Simulation summary

Al3In3N3P2As (P1) by PBEsol => formation energy from the elements -0.37 eV atom⁻¹
Hf4Nb3C6 (R-3m) by PBEsol => formation energy from the elements -0.47 eV atom⁻¹
Ir2B3 (P6_3/mmc) by r2SCAN => formation energy from the elements -0.15 eV atom⁻¹
cubic RbCdCl3 (Pm-3m) by MACE-MPA-0 (machine-learned potential) => formation energy from the elements -1.56 eV atom⁻¹; vs measured: RbCdCl3 (Pnma): formation enthalpy -856.3 kJ/mol (by solution calorimetry)
Hf4NbN4 (I4/m) by LDA (remark: doubtful: it includes the strain energy of another functional's geometry) => formation energy from the elements -1.88 eV atom⁻¹
TiVO3 (Pm-3m) by r2SCAN (remark: not the ground state) => formation energy from the elements -2.32 eV atom⁻¹
BiTaSe4 (C2/m) by RPA@r²SCAN (remark: doubtful: it includes the strain energy of another functional's geometry) => formation energy from the elements -0.56 eV atom⁻¹
Cu4Cd3SnBi4 (P-43m) by rSCAN (remark: doubtful: it includes the strain energy of another functional's geometry) => formation energy from the elements 0.11 eV atom⁻¹
LiZrRhGe (F-43m) by r2SCAN => formation energy from the elements -0.82 eV atom⁻¹
BaCdSn2O6 (R32) by HSE06 => formation energy from the elements -1.82 eV atom⁻¹
ScSeCl (Pmmn) by MS1 (remark: doubtful: it includes the strain energy of another functional's geometry) => formation energy from the elements -2.02 eV atom⁻¹
V4Mn3 (R-3m) by MACE-MPA-0 (machine-learned potential) => formation energy from the elements -0.26 eV atom⁻¹
Be2GeSiAs4 (P1) by PBEsol => formation energy from the elements -0.15 eV atom⁻¹
CoAu3C6N6 (P-31m) by MS1 (remark: doubtful: it includes the strain energy of another functional's geometry) => formation energy from the elements 0.42 eV atom⁻¹
Ta2CoIrSi2 (P-4m2) by HSE06 => formation energy from the elements -0.72 eV atom⁻¹
cubic TiS2 (Fd-3m) by HSE06 (remark: doubtful: it includes the strain energy of another functional's geometry) => formation energy from the elements -1.42 eV atom⁻¹; vs measured: TiS2 (P-3m1): formation enthalpy -407 kJ/mol, or -1.406 eV/atom (powder, thermochemical tables of Kubaschewski et al.)